When HfPdSi (Pnma) is measured, a = 6.57, b = 3.874, c = 7.565 Å (diffraction, on the paper's own axes). According to DFT (PBEsol), HfPdSi (Pnma) has a unit cell dimension a of 6.531 Å, a length of lattice vector b of 3.860 Å, a lattice constant c of 7.530 Å, a ρ of 10.95 g/cm³, an average nearest-neighbor distance of 2.552 Å and a shortest nearest-neighbor distance of 2.469 Å. According to PBE+D3(BJ), a Sb dopant on a W site (Sb_W) in ordered W0.5Mo0.5SSe (P-6m2) (25% Sb doping) has a unit cell dimension a of 3.303 Å, a lattice constant c of 12.26 Å, an avg. dopant–NN distance (6 neighbors) of 2.564 Å and a volumetric strain based on volume per atom of 4.142 %. According to DFT (PBE), a Sb dopant on a S site (Sb_S) (next to 4 Cd) in MgCd2S3 (I-4m2) (site fraction 1/15) has a unit cell dimension a of 4.161 Å, a lattice constant c of 17.76 Å, an avg. dopant–NN distance (4 neighbors) of 2.777 Å and a volumetric strain based on volume per atom of 2.382 %. When TiSi (Pnma) is measured, a = 6.55, b = 3.64, c = 4.99 Å (published cell of synthetic TiSi, on the paper's own axes) and the density is 4.21 g/cm³ (X-ray). At the DFT-LDA level, B27 titanium monosilicide shows a unit cell dimension a of 6.400 Å, a length of lattice vector b of 3.591 Å, a lattice constant c of 4.925 Å, a ρ of 4.457 g/cm³, an average nearest-neighbor distance of 2.448 Å and a shortest nearest-neighbor distance of 2.374 Å. According to DFT (PBE), a 2D form of Ge4H has a unit cell dimension a of 4.067 Å and a vertical height h between the lowest and highest atoms of 13.82 Å. At the DFT (PBEsol) level, a Sb dopant on a Cu site (Sb_Cu) in GeCu2O4 (Fddd) (site fraction 1/8) shows a unit cell dimension a of 8.064 Å, a length of lattice vector b of 8.086 Å, a lattice constant c of 9.630 Å, an avg. dopant–NN distance (4 neighbors) of 2.199 Å and a volumetric strain based on volume per atom of 3.132 %. According to DFT (PBE), ordered Ta0.5Nb0.5Ru (P4/mmm) has a unit cell dimension a of 3.061 Å, a lattice constant c of 6.866 Å, a ρ of 12.29 g/cm³, an average nearest-neighbor distance of 2.725 Å and a shortest nearest-neighbor distance of 2.686 Å. When Lu2Si2O7 (C2/m) is measured, a = 6.762, b = 8.835, c = 4.711 Å (293 K, X-ray diffraction, on the paper's own axes) and the density is 6.23 g/cm³ (thortveitite type, monoclinic). According to DFT (PBE), C-type lutetium pyrosilicate has a unit cell dimension a of 6.817 Å, a length of lattice vector b of 8.944 Å, a lattice constant c of 4.780 Å, a ρ of 6.040 g/cm³, an average nearest-neighbor distance of 1.749 Å and a ∠(a, c) of the conventional cell of 102.2 deg.